Calculated properties

Calculations on monoclinic La3Re2O10 [C2/m] with DFT (PBE) yield a magnetic moment of 0.0 μB per atom.
With r2SCAN meta-GGA, we obtain for orthorhombic MgAlPS [Pmc21] a magnetic moment of 0.0 μB per atom.
Calculations on rhombohedral NbB3 [R-3m] with r2SCAN meta-GGA yield a magnetic moment of 0.0 μB per atom.
With r²SCANh, we obtain for CdZnS2 [I-42d] a magnetic moment of 0.0 μB per atom.
With DFT (PBE), we obtain for Ni2SbTe2 [P63/mmc] a magnetic moment of 0.0 μB per atom.
Calculations on KBeAs [P63/mmc] with r2SCAN meta-GGA yield a magnetic moment of 0.0 μB per atom.
With r²SCAN+rVV10, we obtain for tetragonal CsAgCl2 a magnetic moment of 0.0 μB per atom.
Calculations on orthorhombic YAuTe2 [Pmn21] with r²SCAN+rVV10 yield a magnetic moment of 0.0 μB per atom.
With r²SCAN+U, we obtain for tetragonal GdCrO4 [I41/a] (remark: the magnetic order is undecided) a magnetic moment of 1.3 μB per atom. In the lab, GdCrO4 (I41/amd) shows a saturation moment per atom of 1.312 μB (powder, 4 K, SQUID magnetometry at 9 T).
Calculations on double perovskite Cs2NaBiI6 with r²SCAN+rVV10 yield a magnetic moment of 0.0 μB per atom.
With r2SCAN meta-GGA, we obtain for orthorhombic Ca2NiSi2 [Cmcm] a magnetic moment of 0.0 μB per atom.
With r2SCAN meta-GGA, we obtain for tetragonal Sc2HfFe6 [I41/amd] a magnetic moment of 1.1 μB per atom.
With r2SCAN meta-GGA, we obtain for orthorhombic ScRhB2 [Pnma] a magnetic moment of 0.0 μB per atom.
With r2SCAN meta-GGA, we obtain for ZrAl [P-6m2] a magnetic moment of 0.0 μB per atom.
Calculations on orthorhombic perovskite CsEuBr3 [Pnma] with r2SCAN meta-GGA yield a magnetic moment of 1.4 μB per atom.
With r²SCAN+U+rVV10, we obtain for Mn5Cl8 [P-3m1] a magnetic moment of 0.4 μB per atom.